{"formula": "C-type Lu₂Si₂O₇", "case": "-2.4% uniaxial strain along [100]", "xc": "DFT-PBEsol", "volume per atom [Å³/atom]": 12.5, "experiment": "unstrained Lu2Si2O7 (C2/m): volume = 12.51 Å³/atom (293 K, diffraction)"}